{"formula": "rubidium lithium sulfate", "sg": "F4̄3m", "xc": "vdW-DF2", "isotropic Poisson ratio (VRH)": 0.312, "longitudinal wave speed c_L in a polycrystal [km s⁻¹]": 5.029, "transverse acoustic velocity v_T in polycrystalline form [km s⁻¹]": 2.631, "elastic Debye temperature θ_D [K]": 341.8}
{"formula": "Y₂Rh₆BC", "sg": "Fm3̄m", "xc": "DFT (PBEsol)", "isotropic Poisson ratio (VRH)": 0.315, "longitudinal wave speed c_L in a polycrystal [km s⁻¹]": 5.862, "transverse acoustic velocity v_T in polycrystalline form [km s⁻¹]": 3.049, "elastic Debye temperature θ_D [K]": 420.0}
{"formula": "BaCuIn3", "sg": "Pm-3m", "xc": "SOGGA", "isotropic Poisson ratio (VRH)": 0.393, "longitudinal wave speed c_L in a polycrystal [km s⁻¹]": 2.975, "transverse acoustic velocity v_T in polycrystalline form [km s⁻¹]": 1.248, "elastic Debye temperature θ_D [K]": 140.8}
{"formula": "cesium strontium osmium oxide (Cs₂SrOsO₆)", "sg": "Fm3̄m", "xc": "DFT (PBEsol)", "isotropic Poisson ratio (VRH)": 0.280, "longitudinal wave speed c_L in a polycrystal [km s⁻¹]": 4.491, "transverse acoustic velocity v_T in polycrystalline form [km s⁻¹]": 2.481, "elastic Debye temperature θ_D [K]": 323.4}
{"formula": "BaSrPdAg intermetallic", "sg": "Amm2", "xc": "DFT (PBEsol)", "isotropic Poisson ratio (VRH)": 0.293, "longitudinal wave speed c_L in a polycrystal [km s⁻¹]": 2.988, "transverse acoustic velocity v_T in polycrystalline form [km s⁻¹]": 1.618, "elastic Debye temperature θ_D [K]": 173.5}
{"formula": "MgAgAs-type LuNiSb", "xc": "DFT (PBEsol)", "isotropic Poisson ratio (VRH)": 0.240, "longitudinal wave speed c_L in a polycrystal [km s⁻¹]": 4.450, "transverse acoustic velocity v_T in polycrystalline form [km s⁻¹]": 2.603, "elastic Debye temperature θ_D [K]": 318.2, "experiment": "longitudinal speed of sound = 4.5 km/s (polycrystal, 295 K, ultrasonic pulse measurement), transverse speed of sound = 2.585 km/s (polycrystal, 295 K, ultrasonic pulse measurement)"}
{"formula": "potassium vanadium chloride (KVCl₆)", "sg": "F4̄3m", "xc": "DFT (PBEsol)", "isotropic Poisson ratio (VRH)": 0.355, "longitudinal wave speed c_L in a polycrystal [km s⁻¹]": 2.432, "transverse acoustic velocity v_T in polycrystalline form [km s⁻¹]": 1.153, "elastic Debye temperature θ_D [K]": 128.1}
{"formula": "barium lead fluoride (BaPb₃F₈)", "sg": "Pm3̄m", "xc": "PBE0-1/3+SOC", "isotropic Poisson ratio (VRH)": 0.340, "longitudinal wave speed c_L in a polycrystal [km s⁻¹]": 3.841, "transverse acoustic velocity v_T in polycrystalline form [km s⁻¹]": 1.893, "elastic Debye temperature θ_D [K]": 241.8}